DFT results

Ba-Ga compound BaGa2 (I41/amd) by SCAN → calculated energy band gap 0.0 eV
B2AsP (P-4m2) by r2SCAN0 → calculated energy band gap 2.6 eV
PtNi3 (R-3m), +4.5% shear strain between [1-100] and [0001] by HSE06 (remark: doubtful: the cell isn't fully relaxed) → calculated energy band gap 0.0 eV
BaSr2ZrAl2O9 (P-3m1), biaxial ε∥ = -0.5%, (0001) plane by HSE06 → calculated energy band gap 0.0 eV
barium calcium gold antimonide BaCaAuSb (F-43m) by PBEsol → calculated energy band gap 0.4 eV
calcium phosphide Ca2P (R-3m) by HISS → calculated energy band gap 0.0 eV
Cu2In4SbPSe4 (C222) by BEEF-vdW → calculated energy band gap 0.0 eV
chalcopyrite cadmium germanium arsenide, pressurized to 2 GPa by mBJ → calculated energy band gap 0.7 eV; vs measured: CdGeAs2 (I-42d) at ambient pressure: band gap 0.57 eV
InAlPAs (R3m), biaxial ε∥ = -1%, (0001) plane by PBEsol+D3 → calculated energy band gap 1.2 eV
Ti5Pt3 (Im-3m) by HSE06 → calculated energy band gap 0.0 eV
Na2HOBr (P21/m) by HSE06 → calculated energy band gap 4.9 eV
MgCdS2 (R-3m) by evGW0@PBEsol → calculated energy band gap 2.7 eV
Ba2LaBiO6 (R-3) by HSE06 → calculated energy band gap 3.7 eV; vs measured: Ba2LaBiO6 (phase not stated): optical gap 1.77 eV (powder, square-root (indirect-type) extrapolation, diffuse reflectance)
SrCu2GeSi (I4mm), cell parameters taken from SrAg2GeSi by HSE06 → calculated energy band gap 0.0 eV
cesium bismuth sulfide CsBiS2 (R-3m) by DD-RSH-CAM → calculated energy band gap 2.1 eV; vs measured: CsBiS2 (γ): band gap 1.1 eV
beryllium zinc sulfide BeZnS2 (P-4m2), +3% uniaxial deformation along [001] by PBEsol → calculated energy band gap 2.8 eV
yttrium scandium aluminum nitride Y2ScAlN4 (R3m) by HSE06 → calculated energy band gap 1.2 eV
Ti3VC2Si2 (P3m1), cell parameters taken from Ti3VC2Ge2 by HSE06 → calculated energy band gap 0.0 eV
rubidium lithium iridium bromide Rb2LiIrBr6 (P-3m1), biaxial ε∥ = -2.4%, (11-20) plane by HSE06 → calculated energy band gap 3.1 eV
rubidium niobium selenide RbNbSe3 (Cmc21), biaxial ε∥ = +2%, (001) plane by HSE06 → calculated energy band gap 0.6 eV
Ni3In (Pm-3m), +2.4% uniaxial strain along [001], other dimensions held by PBEsol+DMFT → calculated energy band gap 0.0 eV; vs measured: unstrained Ni3In (P63/mmc): band gap 0 eV (a metal, no gap)
Hf-Ta-W compound HfTa2W3 (P-3m1), cell parameters taken from TiTa2W3 by HSE06 → calculated energy band gap 0.0 eV
ZrGeO4 (I-4m2), on the lattice of ZrSnO4 by DD-RSH-CAM → calculated energy band gap 5.1 eV
La-Cu-Au-Ga compound La6CuAuGa4 (I4/mmm) by HSE06 → calculated energy band gap 0.0 eV